DFT results

1. cubic barium stannate: r2SCAN formation energy -2.46 eV/atom
2. Ag2ZnSiTe4 [I-4]: r2SCAN+rVV10 formation energy -0.20 eV/atom
3. Cu2 Li1 O2 [Pnma, orthorhombic]: r2SCAN formation energy -1.10 eV/atom [measured: formation enthalpy -555.8 kJ/mol (powder, 298 K, HCl solution calorimetry at room temperature)]
4. Ge1 N2 Ti3 [P63/mmc, hexagonal]: PBEsol formation energy -1.53 eV/atom
5. Ag2 Cd1 S2 Se2 Sn1 [C2, monoclinic]: r2SCAN formation energy -0.43 eV/atom
6. Co6 Ga1 Mn5 [Cmmm, orthorhombic]: r2SCAN formation energy -0.15 eV/atom
7. Ni7 O24 P6 [P-1, triclinic]: r2SCAN+U formation energy -1.86 eV/atom
8. Ag1 In1 Se4 Si1 [I-4, tetragonal]: HSE06 formation energy -0.54 eV/atom
9. potassium plumbite (K2PbO2) [P-1, triclinic]: r2SCAN+rVV10 formation energy -1.44 eV/atom
10. Ag1 Bi1 Mg1 [F-43m, cubic]: r2SCAN+rVV10 formation energy -0.13 eV/atom
11. Ba3 O9 Ti4 [C2, monoclinic]: r2SCAN+U formation energy -3.14 eV/atom
12. Cr2 Mo1 V8 [C2/m, monoclinic]: r2SCAN formation energy -0.01 eV/atom
13. Cl1 Cs3 O1 [Pnma, orthorhombic]: r2SCAN formation energy -1.59 eV/atom
14. In3 S6 Sc1 [I41/amd, tetragonal]: r2SCANh formation energy -1.13 eV/atom
15. Rb3Mg2H7 [I4/mmm]: r2SCAN formation energy -0.33 eV/atom
16. Ag2 O4 Si1 Zn1 [Pc, monoclinic]: r2SCAN+rVV10 formation energy -1.63 eV/atom